When zircon-type hafnium(IV) silicate (+1.5% uniaxial strain along [110], other dimensions held) is calculated with PET-OMAD-S (machine-learned potential), the strain-induced change in total energy is 2.157 meV/atom and the longitudinal stress in uniaxial tension (+) or compression (−) is 4.258 GPa.

When CoAgAl6 (space group P-6m2) is calculated with MACE-MPA-0 (machine-learned potential), the c11 is 4.87 GPa, the c12 is 227.2 GPa, the c13 is 41.97 GPa, the c33 is 158.6 GPa and the c44 is 9.01 GPa.

When BaGa₂YZn₂ (space group P-3m1) is calculated with DFT-PBEsol, the formation enthalpy is -0.51 eV/atom.

We ran DFT-HSE06 on chalcopyrite lithium selenogallate and found that its calculated Eg (direct) is 3.155 eV. As measured, LiGaSe2 (I-42d) has a band gap of 3.4 eV (powder, optical band gap).

We ran r²SCAN-L on full-Heusler Co₂GaMn and found that its formation enthalpy is -0.28 eV/atom. When it is measured, the formation enthalpy is -120 kJ/mol (powder, 298 K, high-temperature direct synthesis calorimetry).

We ran DFT-PBEsol on Mn3Pd4In (space group I4/mmm) (remark: not the ground state) and found that its density of electronic states g(E) within roughly 0.2 eV on either side of the Fermi level is 0.498 states/eV per atom, its spin polarization P close to the Fermi level is -37.17 %, its maximum local spin moment is 3.883 μB, its magnetocrystalline anisotropy energy (positive for an easy axis) is -0.096 meV/atom, its E_MCA/V (easy axis positive) is -1.029 MJ/m³ and its μ_orb of the most magnetic element is 0.012 μB.

When HgAsSb (space group P3m1) is calculated with vdW-DF3-opt1, the bulk elastic modulus is 31 GPa.

We ran MACE-MPA-0 (machine-learned potential) on ordered MnSn₀.₅Ge₀.₅ (space group I4mm) (+2% biaxial strain in the (001) plane) and found that its volume is 17.0 Å³ per atom.

We ran HSE12 on chalcopyrite magnesium germanium diphosphide (+1% biaxial strain in the (001) plane) and found that its absorption edge at α = 10 μm⁻¹ is 3.091 eV, its spectral reflectance at 589 nm is 26.31 %, its RI at 589 nm is 3.106, its extinction coefficient at 589 nm is 0.000, its RI at 193 nm is 2.118 and its extinction coefficient at 193 nm is 2.528.

When CuMoO4 (space group C2/c) is calculated with vdW-DF, the magnetization M is 0.15 μ_B/atom.

We ran MACE-MPA-0 (machine-learned potential) on Cu2FeGeSe4 (space group Pmn21) (remark: not the ground state) and found that its bulk elastic modulus is 58 GPa.

When La3Rh2NiSn3 (space group P-62m) is calculated with DFT-r2SCAN, the density of electronic states g(E) within roughly 0.2 eV on either side of the Fermi level is 0.528 states/eV per atom, the Hill-averaged shear modulus GH is 41.37 GPa, the E_VRH is 108.5 GPa, the c11 is 140.7 GPa, the c12 is 66.71 GPa and the c13 is 72.69 GPa.

We ran DFT-r2SCAN on LaLuO₈V₂ (space group I-4m2) (-1.6% biaxial strain in the (100) plane) and found that its electron effective mass m* is 1.21 m0.

When Ca2AuZn2 (space group Immm) is calculated with MS-B86bl, the calculated bandgap is 0.00 eV.

When In₂Si₂O₇ (indium pyrosilicate) (space group C2/m) (+2% uniaxial strain along [001], other dimensions held) is calculated with DFT (LDA), the calculated Eg (direct) is 2.682 eV.

When PbTi2SiO6 (space group Fm-3m) (at 8 GPa) is calculated with LAK, the hole conductivity effective mass (directional harmonic mean) is 0.427 m0.

When O₂P₂Te (space group I4/mmm) is calculated with DFT-HSE06, the calculated bandgap is 0.00 eV.

When cubic CuF₆Zr is calculated with DFT-PBEsol, the formation enthalpy is -2.86 eV/atom.

We ran HISS on MgZrAg (space group P4/nmm) and found that its density of electronic states g(E) within roughly 0.2 eV on either side of the Fermi level is 0.267 states/eV per atom.

We ran DFT-r2SCAN on CuNiPt (space group Imma) (at 4.5 GPa) and found that its magnetization M is 0.26 μ_B/atom.

When Al2CS (space group P-4m2) is calculated with HISS, the calculated Eg (direct) is 2.764 eV and the hole conductivity effective mass (directional harmonic mean) is 0.486 m0.

When UNCl (uranium nitride chloride) (space group P4/nmm) is calculated with DFT-PBEsol, the magnetization M is 0.67 μ_B/atom.

When GeLa₄Mg₃ (space group P4/mmm) (+1.5% biaxial strain in the (110) plane) is calculated with DFT-PBEsol, the calculated bandgap is 0.00 eV.

When ordered Hf₀.₅Ti₀.₅S₁.₅Se₀.₅ (space group Pm) (+1% biaxial strain in the (100) plane) is calculated with HSE06+D3, the calculated bandgap is 0.90 eV.

We ran DFT-r2SCAN on Al₃CoIr₂ (space group P4/mmm) and found that its density of electronic states g(E) within roughly 0.2 eV on either side of the Fermi level is 0.181 states/eV per atom, its spin polarization P close to the Fermi level is 36.35 %, its Hill-averaged shear modulus GH is 136.1 GPa, its E_VRH is 340.7 GPa, its c11 is 398.8 GPa and its c12 is 143.0 GPa.

We ran MS1 on Ag₃C₆CdKN₆ (space group P312) (+1.5% biaxial strain in the (0001) plane, other dimensions held) and found that its hole conductivity effective mass (directional harmonic mean) is 1.158 m0, its strain-induced change in total energy is 0.289 meV/atom and its ⟨σ∥⟩ (tension positive) is 0.489 GPa.

When B₃V (space group R-3m) is calculated with DFT-r2SCAN, the formation enthalpy is -0.53 eV/atom.

We ran PET-OMat-S (machine-learned potential) on FePt (iron platinum) (space group Pm-3m) (remark: not the ground state) and found that its volume is 14.2 Å³ per atom. Experiment gives FePt (P4/mmm) a volume of 13.80 Å³/atom (diffraction).

When Lu2TeS (space group R3m) is calculated with LAK (remark: doubtful: it includes the strain energy of another functional's geometry), the formation enthalpy is -1.53 eV/atom.

We ran DFT-PBEsol on CaNO₂Ta (space group Imma) and found that its volume is 12.8 Å³ per atom.

We ran DFT-HSE06 on O₁₂Pb₂W₂Y₂Zn (space group R-3) (+1% biaxial strain in the (0001) plane, other dimensions held) and found that its calculated Eg (direct) is 3.797 eV.

We ran DFT-PBEsol on BaFeLaO₆Ru (space group I-4) (remark: doubtful: a missing or small moment may come from starting with too little spin, or none) and found that its formation enthalpy is -2.17 eV/atom.